Computed values

crystal & symmetry & method & result & lab value \\
\hline
ordered Sr0.5Ca0.5I2 & P2/c, #13 & DFT-HSE06 & calculated direct band gap 4.98 eV; calculated Eg (with SOC) 4.54 eV & - \\
Zn6PtO8 & Pnnm, #58 & DFT-HSE06 & calculated direct band gap 2.57 eV; calculated Eg (with SOC) 2.43 eV; crystal density 6.84 g/cm3; formation energy with respect to competing phases 16 meV atom⁻¹ & - \\
CaB6O10 & P213 & DFT-HSE06 & calculated direct band gap 7.32 eV & - \\
HgSCl & P-3m1, #164 & DFT-HSE06 & calculated direct band gap 1.54 eV & - \\
In7Te8Cl5 & P1 & DFT-HSE06 & calculated direct band gap 1.21 eV; calculated Eg (with SOC) 1.03 eV & - \\
cubic GaSb & - & DFT-HSE06 & calculated direct band gap 0.88 eV; calculated Eg (with SOC) 0.64 eV & band gap 0.72 eV (cubic, 300 K), band gap 0.8 eV (80 K, optical absorption edge) \\
Th9O10Te8 & I4/mmm & DFT-HSE06 & calculated direct band gap 0.94 eV & - \\
Rb2KVSe3S & Pnma, #62 & r²SCAN+rVV10 & calculated direct band gap 1.63 eV & - \\